Computed values

We ran revPBE on rutile GeO₂ (space group P4₂/mnm, no. 136) (-3.6% biaxial strain in the (001) plane, other dimensions held) and found that its calculated lowest direct bandgap is 2.554 eV. Experimentally, unstrained GeO2 (rutile, P42/mnm) has a band gap of 4.68 eV.
When Li₃Sb (space group Fm-3m, no. 225) is calculated with HSE06@PBE, the calculated lowest direct bandgap is 3.163 eV. Experiment gives Li3Sb (Fm-3m) a smallest direct gap of 3.1 eV (film, optical).
When Rb3Sb (space group P63/mmc) (on the lattice of K3Sb) is calculated with HSE06@PBE, the calculated lowest direct bandgap is 1.041 eV. Experimentally, unstrained Rb3Sb (β, Fm-3m) has a band gap of 1.0 eV.
We ran B3LYP on ScCuS2 (space group P3m1) (-0.8% uniaxial strain along [0001]) and found that its calculated lowest direct bandgap is 2.833 eV. In the lab, unstrained ScCuS2 (P3m1) shows a smallest direct gap of 2.3 eV (optical absorption).
We ran HSE06@PBE on MgZn₂Se₃ (space group I-4m2, no. 119) and found that its calculated lowest direct bandgap is 2.677 eV.
When KSnAs (space group P6₃mc, no. 186) is calculated with rSCAN, the calculated lowest direct bandgap is 0.781 eV.
When rock salt BaSe (space group Fm-3m, no. 225) is calculated with GW (G₀W₀@PBEsol), the calculated lowest direct bandgap is 3.297 eV. Experiment gives BaSe (Fm-3m) a smallest direct gap of 3.66 eV (NaCl type, single crystal, 2 K, direct gap at X point).
We ran hybrid DFT (HSE06) on half-Heusler ScNiSb (at 7.5 GPa) and found that its calculated lowest direct bandgap is 1.740 eV.
We ran DFT (PBE) on BaAlGeH (space group P3m1, no. 156) and found that its calculated lowest direct bandgap is 1.198 eV.
We ran B3LYP on zinc blende AlP (+2% uniaxial strain along [111]) and found that its calculated lowest direct bandgap is 4.401 eV. Experimentally, unstrained AlP (F-43m) has a smallest direct gap of 3.56 eV (300 K).
We ran hybrid DFT (HSE06) on MgO (+4.5% shear strain between [001] and [110]) and found that its calculated lowest direct bandgap is 6.242 eV. As measured, unstrained MgO (Fm-3m) has a band gap of 7.8 eV.
When β-Li₃N (+3% uniaxial strain along [1-100], other dimensions held) is calculated with HSE06@PBE, the calculated lowest direct bandgap is 3.297 eV.
When KLiSe (space group P4/nmm) (-0.75% biaxial strain in the (110) plane) is calculated with hybrid DFT (HSE06), the calculated lowest direct bandgap is 3.752 eV.
We ran HSE06@PBE on hexagonal diamond Si (space group P63/mmc) (+0.75% shear strain between [1-100] and [11-20]) and found that its calculated lowest direct bandgap is 1.655 eV. When unstrained Si (Fd-3m) is measured, the smallest direct gap is 3.38 eV (298 K, approximate, transition at zone centre, electromodulation reflectance).
When Na₂HgS₂ (space group I4/mmm, no. 139) is calculated with HSE06@PBE, the calculated lowest direct bandgap is 2.764 eV.
When zinc-blende ZnS (space group F-43m) (-2% biaxial strain in the (001) plane) is calculated with GLLB-SC, the calculated lowest direct bandgap is 3.773 eV. In the lab, unstrained ZnS (sphalerite, F-43m) shows a band gap of 3.6 eV.